First-principles data

[GGA-PBEsol] LuAuGe [P6_3mc], under biaxial strain of +3% in the (0001) plane: a-axis lattice constant = 4.512 Å, unit-cell parameter c = 6.875 Å, mass per unit volume = 12.18 g/cm3, average nearest-neighbor distance ⟨dNN⟩ = 2.766 Å, shortest Au–neighbor distance in the first coordination shell = 2.685 Å, largest Au–ligand distance in the first coordination shell = 2.930 Å; vs measured: unstrained LuAuGe (P63mc): a = 4.378, c = 7.114 Å (X-ray diffraction)
[GGA-PBEsol] L12 PdCu3 [Pm-3m]: a-axis lattice constant = 3.657 Å, mass per unit volume = 10.09 g/cm3, average nearest-neighbor distance ⟨dNN⟩ = 2.586 Å, mean Pd–neighbor distance (12 nearest neighbors) = 2.586 Å; vs measured: a = 3.65 Å (L1_2)
[GGA-PBEsol] ε-FeSi, at p = 16 GPa: a-axis lattice constant = 4.322 Å, mass per unit volume = 6.907 g/cm3, average nearest-neighbor distance ⟨dNN⟩ = 2.226 Å, shortest Fe–neighbor distance in the first coordination shell = 2.226 Å, largest Fe–ligand distance in the first coordination shell = 2.652 Å, ΔV/V0 = -5.640 %; vs measured: FeSi (P213) at ambient pressure: a = 4.483 Å, density = 6.1 g/cm³
[r²SCAN] SnSi3 [P3m1]: a-axis lattice constant = 4.025 Å, unit-cell parameter c = 6.687 Å, mass per unit volume = 3.592 g/cm3, average nearest-neighbor distance ⟨dNN⟩ = 2.421 Å, shortest Si–neighbor distance in the first coordination shell = 2.362 Å, largest Si–ligand distance in the first coordination shell = 2.606 Å
[GGA-PBEsol] otavite (CdCO3) [R-3c]: a-axis lattice constant = 4.952 Å, unit-cell parameter c = 16.22 Å, mass per unit volume = 4.988 g/cm3, average nearest-neighbor distance ⟨dNN⟩ = 1.493 Å, shortest Cd–neighbor distance in the first coordination shell = 2.296 Å, largest Cd–ligand distance in the first coordination shell = 2.296 Å; vs measured: a = 4.92, c = 16.298 Å (calcite type (otavite), 299 K, X-ray diffraction), density = 5.0265 g/cm³ (otavite, X-ray)
[GGA-PBEsol] Ga2AlNAs2 [I-4m2], under biaxial strain of +2% in the (001) plane: a-axis lattice constant = 3.819 Å, unit-cell parameter c = 15.42 Å, mass per unit volume = 4.878 g/cm3, average nearest-neighbor distance ⟨dNN⟩ = 2.263 Å, shortest Al–neighbor distance in the first coordination shell = 2.411 Å, largest Al–ligand distance in the first coordination shell = 2.411 Å
[GGA-PBEsol] CdTe [Cmc2_1]: a-axis lattice constant = 4.588 Å, lattice parameter b = 7.938 Å, unit-cell parameter c = 7.521 Å, mass per unit volume = 5.820 g/cm3, average nearest-neighbor distance ⟨dNN⟩ = 2.811 Å, mean Te–neighbor distance (4 nearest neighbors) = 2.812 Å; vs measured: CdTe (F-43m): density = 5.86 g/cm³ (300 K)
[GGA-PBEsol] delta′-NbN [P6_3/mmc]: a-axis lattice constant = 2.958 Å, unit-cell parameter c = 5.510 Å, mass per unit volume = 8.505 g/cm3, average nearest-neighbor distance ⟨dNN⟩ = 2.194 Å, shortest N–neighbor distance in the first coordination shell = 2.194 Å, largest N–ligand distance in the first coordination shell = 2.194 Å; vs measured: a = 2.968, c = 5.549 Å (δ', anti-NiAs type, 298 K); NbN (cubic, Fm-3m): density = 8360 kg/m³
[GGA-PBEsol] Hf3TiN4 [Pm-3m]: a-axis lattice constant = 4.444 Å, mass per unit volume = 12.10 g/cm3, average nearest-neighbor distance ⟨dNN⟩ = 2.222 Å
[GGA-PBEsol] CuAu-ordered GaAlN2: a-axis lattice constant = 3.143 Å, unit-cell parameter c = 4.425 Å, mass per unit volume = 4.738 g/cm3, average nearest-neighbor distance ⟨dNN⟩ = 1.909 Å
[GGA-PBEsol] AuIn2 [Fm-3m]: a-axis lattice constant = 6.534 Å, mass per unit volume = 10.16 g/cm3, average nearest-neighbor distance ⟨dNN⟩ = 2.829 Å, shortest Au–neighbor distance in the first coordination shell = 2.829 Å, largest Au–ligand distance in the first coordination shell = 2.829 Å; vs measured: a = 6.517 Å (CaF2 type), density = 10.3 g/cm³
[GGA-PBEsol] zinc-blende AlAs [F-43m], uniaxial strain ε = -1% along [111]: a-axis lattice constant = 5.663 Å, mass per unit volume = 3.727 g/cm3, average nearest-neighbor distance ⟨dNN⟩ = 2.445 Å, shortest As–neighbor distance in the first coordination shell = 2.445 Å, largest As–ligand distance in the first coordination shell = 2.455 Å, average lateral strain = 0.214 %; vs measured: unstrained AlAs (cubic, F-43m): a = 5.631 Å; unstrained AlAs (zincblende, F-43m): density = 3.76 g/cm³